Calculated properties

DFT-PBE predicts that monoclinic ordered Cs0.5K0.5Cr2As2 (space group No. 12) (at 1 gigapascals) has a maximum distance from As to its first-shell neighbors of 2.488 Å and a relative volume variation of -1.886 %.

DFT-PBE predicts that KTlSnF6 (space group P3m1) (remark: doubtful) has an effective mass of electrons of 1.16 m0.

AM05 predicts that orthorhombic Sc5InN6 (space group No. 65) (+2% biaxial (100) strain at constant perpendicular cell length) has an effective mass of electrons of 0.26 m0.

DFT-PBEsol predicts that orthorhombic TiTaCo2Al8 (space group No. 44) (biaxially strained by +2% in the (001) plane) has a density of electronic states g(E) within roughly 0.4 eV on either side of the Fermi level of 0.699 states/eV per atom, a spin polarization near EF of 0.64 %, a maximum site-projected spin moment of 0.151 Bohr magnetons, a strain energy of 7.901 meV per atom and an average of the two in-plane principal stresses (tension taken as positive) of 4.309 GPa.

DFT-PBE predicts that cubic FePb2TaO6 (space group No. 225) (remark: not the ground state) has a V/N of 13.2 Å³ per atom.

DFT-PBEsol predicts that tetragonal Ba2PbSnO6 (space group No. 123) (biaxially strained by +0.5% in the (001) plane) (remark: doubtful) has a density of electronic states g(E) within roughly 0.2 eV on either side of the Fermi level of 0.050 states/eV per atom.

DFT-PBE predicts that rhombohedral NiRhCo2 (space group No. 166) (using the IrRhCo2 cell parameters) has a net spin moment of 1.25 μ_B/atom.

PBE+D3(BJ) predicts that rhombohedral Al2O3 (space group No. 148) has an effective mass of electrons of 0.39 m0.

DFT-PBE predicts that tetragonal ordered Ba0.5Sr0.5RuO3 (space group No. 123) (-4.5% biaxial (001) strain at constant perpendicular cell length) (remark: doubtful) has a spin polarization near EF of 5.80 % and a maximum site-projected spin moment of 0.870 Bohr magnetons.

r2SCAN+rVV10 gives 1T-PtSe2 (space group No. 164) (+2.25% [1-100]/[0001] shear strain) a density of electronic states g(E) within roughly 0.2 eV on either side of the Fermi level of 0.200 states/eV per atom.

DFT-PBE gives Pb2SnTiO6 (space group Fm-3m) a ρ_calc of 8.517 g/cm3, a ⟨dNN⟩ of 2.159 Å, a unit-cell edge length a of 8.082 Å and a shortest interatomic distance involving Pb of 2.858 Å.

DFT-r2SCAN predicts that NbMo3N4 (space group P-3m1) has a density of electronic states g(E) within roughly 0.4 eV on either side of the Fermi level of 0.436 states/eV per atom.

PET-OMat-S (machine-learned potential) gives tetragonal CoFePt3Ni3 (space group No. 115) a second-order elastic constant C44 of 108.8 GPa, a Hill-averaged Poisson ratio of 0.291, a longitudinal sound velocity vl (polycrystalline) of 4.546 km/s, a S-wave velocity of the polycrystalline material of 2.467 km/s and an elastic Debye temperature θD of 349.3 K.

MACE-MPA-0 (machine-learned potential) gives orthorhombic CaCo2O4 (space group No. 63) (-2.25% biaxial (001) strain at constant perpendicular cell length) a strain energy of 7.990 meV per atom and an average of the two in-plane principal stresses (tension taken as positive) of -5.290 GPa.

MACE-MPA-0 (machine-learned potential) gives orthorhombic SrAl2SnO6 (space group No. 44) a frequency of the lowest Γ-point optical mode (negative values denote imaginary frequencies) of -111.4 cm^-1.

MACE-MPA-0 (machine-learned potential) gives tetragonal ZrO2 (space group No. 137) (+1.2% [001] uniaxial strain) a V/N of 11.9 Å³ per atom. In the lab, unstrained ZrO2 (P42/nmc) shows a volume of 11.13 Å³/atom (diffraction).